Simulation summary

DFT-LDA run on Al₁₂SbP₃As₈ (space group Cm, no. 8) finished: hole effective mass mh* harmonically averaged over directions = 0.250 m₀
DFT (PBE) run on zinc-blende SiC(110) slab, 15.4 Å slab, dangling bonds saturated with H finished: calculated band-gap energy = 1.7 eV; vs lab value: bulk SiC (3C, F-43m): band gap 2.2 eV (bulk)
DFT (PBEsol) run on rock-salt YS (space group Fm-3m), (001) surface, 10.9 Å film finished: workfunction = 2.5 eV
rev-vdW-DF2 run on Mn₂InB₂ (space group Cmmm, no. 65) finished: mean density of states in a window of roughly ±0.2 eV centred on EF = 0.694 states/eV per atom
PBE+D3(BJ) run on HfS₃ (space group P2₁/m, no. 11), biaxially strained by +1.5% in the (001) plane finished: calculated largest energy gap near the Fermi level = 1.180 eV, calculated gap between the highest occupied and lowest unoccupied levels = 1.180 eV; vs lab value: unstrained HfS3 (monoclinic P2_1/m, P21/m): band gap 2.45 eV (single crystal, UV-VIS absorption)
r2SCAN meta-GGA run on LiPd₂Sn (space group Fm-3m, no. 225) finished: mean density of states in a window of roughly ±0.4 eV centred on EF = 0.381 states/eV per atom
DFT (PBEsol) run on In3Al2N5 (space group Cm) finished: volume = 13 Å^3/atom
DFT (PBE) run on CaMgAsBr (space group Pmm2, no. 25), point defect V_As[0], pure-element reservoirs, 32-atom supercell finished: energy of formation = 2.9 eV
DFT (PBE) run on ordered Ta₀.₅Nb₀.₅Sb (space group Imm2, no. 44) finished: D(EF) = 0.113 states/eV per atom
r2SCAN meta-GGA run on tetragonal scheelite BiVO4 (space group I41/a), (001) surface, 8.7 Å film finished: ionization potential = 7.5 eV
MS2 run on C54 TiSi₂(001) slab, t_film = 4.3 Å (remark: doubtful: it includes the strain energy of another functional's geometry) finished: surface energy γ = 2.0 J/m²
PBEsol+SOC run on face-centered cubic Pd finished: mean density of states in a window of roughly ±0.2 eV centred on EF = 2.070 states/eV per atom, average vF = 2.914 10⁵ m/s